We ran r2SCAN meta-GGA on Sr3Tl2Sn in Cmmm and found that its volume is 33.5 A^3/atom.
When Fe₃MnBi₄O₁₂ in P1 is calculated with r2SCAN meta-GGA, the volume is 12.4 A^3/atom.
When cubic antiperovskite BiCa₃N is calculated with r2SCAN meta-GGA, the volume is 23.3 A^3/atom. When it is measured, the volume is 23.36 Å³/atom (diffraction).
We ran r²SCAN+rVV10 on Mg₃Sb₂ in P3̄m1 and found that its volume is 25.9 A^3/atom. In experiments on it, the volume is 26.18 Å³/atom (diffraction).
We ran DFT (PBEsol) on La3Ga in Pm-3m and found that its volume is 28.2 A^3/atom.
We ran r2SCAN meta-GGA on V64PtSi31C32 in P-6m2 and found that its volume is 11.2 A^3/atom.
When MgSr₃Te₄ in P4/mmm is calculated with r²SCAN+rVV10, the volume is 34.6 A^3/atom.
We ran r2SCAN meta-GGA on Sc3CO2 in Immm and found that its volume is 11.6 A^3/atom.
When cubic CdS in F4̄3m is calculated with r2SCAN meta-GGA, the volume is 25.3 A^3/atom. Experiment gives CdS (F-43m) a volume of 24.81 Å³/atom (diffraction).
We ran r²SCAN+rVV10 on Sr₄BaO₅ in C2/m and found that its volume is 17.8 A^3/atom.
When Bi₃TeS₆ in P2₁/m is calculated with DFT-LDA, the volume is 25.1 A^3/atom.
When La4TeS3 in R-3m is calculated with r2SCAN meta-GGA, the volume is 27.6 A^3/atom.
When MnAu3(IO3)6 in P-1 is calculated with r2SCAN meta-GGA, the volume is 16.1 A^3/atom.
When MoCrC in P21/c is calculated with r2SCAN meta-GGA, the volume is 11.5 A^3/atom.
When TiTh₂O₆ in P2₁2₁2₁ is calculated with r²SCAN+U, the volume is 13.9 A^3/atom.
We ran r2SCAN meta-GGA on ZrPbO₄ in I4₁/a and found that its volume is 12.2 A^3/atom.